Simulation summary

crystal  symmetry  case  theory  remark  result  lab value
Fe4AsPCl2  P4mm  -  PBE+D3(BJ)  -  lattice parameter a 3.438 Å; lattice constant c 23.04 Å; crystal density 4.882 g/cm³; mean nearest-neighbour (NN) spacing 2.361 Å; shortest Cl–neighbor distance in the first coordination shell 2.398 Å; longest center-to-vertex distance in the Cl coordination polyhedron 2.418 Å  -
Mg2HfGeO6  R3  +0.75% biaxial strain in the (0001) plane  DFT-PBE  -  lattice parameter a 5.235 Å; lattice constant c 13.94 Å; crystal density 5.960 g/cm³; mean nearest-neighbour (NN) spacing 1.988 Å; shortest Hf–neighbor distance in the first coordination shell 2.047 Å; longest center-to-vertex distance in the Hf coordination polyhedron 2.181 Å  -
As2OTe2  P4/nmm  -  PBE+D3(BJ)  -  lattice parameter a 3.869 Å; lattice constant c 14.63 Å; crystal density 6.387 g/cm³; mean nearest-neighbour (NN) spacing 2.490 Å; shortest O–neighbor distance in the first coordination shell 2.214 Å; longest center-to-vertex distance in the O coordination polyhedron 2.214 Å  -
PbBi2Se4  -  sheet  DFT-PBEsol  -  lattice parameter a 4.159 Å; mean nearest-neighbour (NN) spacing 2.922 Å; separation of the outermost nuclei along the surface normal 10.54 Å  -
orthorhombic platinum silicide  Pnma  -  DFT-PBEsol  -  lattice parameter a 5.585 Å; unit cell dimension b 3.608 Å; lattice constant c 5.913 Å; crystal density 12.44 g/cm³; mean nearest-neighbour (NN) spacing 2.422 Å; shortest Pt–neighbor distance in the first coordination shell 2.422 Å  a = 5.595, b = 3.603, c = 5.932 Å (diffraction, on the paper's own axes), density 12.4 g/cm³ (300 K)
Sc2Ge2Te5  P-3m1  -0.75% biaxial strain in the (0001) plane  rev-vdW-DF2  -  lattice parameter a 4.138 Å; lattice constant c 17.15 Å; crystal density 5.701 g/cm³; mean nearest-neighbour (NN) spacing 2.910 Å; shortest Te–neighbor distance in the first coordination shell 2.837 Å; longest center-to-vertex distance in the Te coordination polyhedron 3.056 Å  -
HfWC  P3m1  -  DFT-PBEsol  -  lattice parameter a 3.093 Å; lattice constant c 4.989 Å; crystal density 15.04 g/cm³; mean nearest-neighbour (NN) spacing 2.172 Å  -
ZrPt3Se8  P2/m  -  PBE+D3(BJ)  -  lattice parameter a 6.371 Å; unit cell dimension b 3.751 Å; lattice constant c 10.73 Å; crystal density 8.472 g/cm³; mean nearest-neighbour (NN) spacing 2.551 Å; angle between the a and c axes of the conventional cell 90.78 °  -
scandium aluminate  Cm  +1% biaxial strain in the (100) plane  DFT-PBE  -  lattice parameter a 12.53 Å; unit cell dimension b 3.172 Å; lattice constant c 6.022 Å; crystal density 3.441 g/cm³; mean nearest-neighbour (NN) spacing 1.881 Å; shortest O–neighbor distance in the first coordination shell 1.830 Å  unstrained ScAlO3 (perovskite, Pnma): density 4.28 g/cm³
PbCdSSe  R3m  +2% uniaxial strain along [0001]  DFT-PBEsol  -  lattice parameter a 4.044 Å; lattice constant c 20.33 Å; crystal density 7.448 g/cm³; mean nearest-neighbour (NN) spacing 2.817 Å; shortest Se–neighbor distance in the first coordination shell 2.847 Å; longest center-to-vertex distance in the Se coordination polyhedron 3.011 Å  -
NiP2F12  I-42d  -  PBE+U  -  lattice parameter a 7.156 Å; lattice constant c 15.13 Å  -
rutile vanadium dioxide  P42/mnm  -  DFT-PBEsol  -  lattice parameter a 4.537 Å; lattice constant c 2.804 Å; crystal density 4.771 g/cm³; mean nearest-neighbour (NN) spacing 1.905 Å  a = 4.555, c = 2.851 Å (rutile, metallic phase, above transition temperature), density 4.65 g/cm³ (tetragonal, theoretical density)
CdIn2SiO6  P4/mmm  -  DFT-PBE  doubtful  lattice parameter a 3.944 Å; shortest O–neighbor distance in the first coordination shell 1.666 Å; longest center-to-vertex distance in the O coordination polyhedron 1.972 Å  -
NaH2As3O9  P-1  +0.5% biaxial strain in the (001) plane  DFT-PBEsol  -  lattice parameter a 7.284 Å; unit cell dimension b 7.599 Å; lattice constant c 7.931 Å; crystal density 3.699 g/cm³; mean nearest-neighbour (NN) spacing 1.565 Å; shortest O–neighbor distance in the first coordination shell 1.011 Å  NaH2As3O9 (P-1): a = 7.167, b = 7.575, c = 7.85 Å (diffraction structure determination, on the paper's own axes)
Li4ScNbN4  P2/m  -3% uniaxial strain along [100]  DFT-PBEsol  -  lattice parameter a 5.225 Å; unit cell dimension b 3.182 Å; lattice constant c 5.521 Å; crystal density 4.010 g/cm³; mean nearest-neighbour (NN) spacing 2.025 Å; shortest N–neighbor distance in the first coordination shell 1.966 Å  -
Ag2PdSn  Pm  -2% biaxial strain in the (001) plane  DFT-PBE  -  lattice parameter a 5.116 Å; unit cell dimension b 4.653 Å; lattice constant c 6.059 Å; crystal density 10.15 g/cm³; mean nearest-neighbour (NN) spacing 2.866 Å; shortest Pd–neighbor distance in the first coordination shell 2.842 Å  -